DFT results

[r2SCAN] orthorhombic YBeScO4 [Pnma]: volume = 11.6 Å³/atom
[r2SCAN] rhombohedral Ba2Ac3As4 [R-3m]: volume = 39.6 Å³/atom
[PBE] monoclinic Na4PtCrSe4 [P21]: volume = 23.6 Å³/atom
[r2SCAN] rhombohedral Tl3TaS4 [R3c]: volume = 32.0 Å³/atom [measured: Tl3TaS4 (I-43m): volume 28.20 Å³/atom (diffraction)]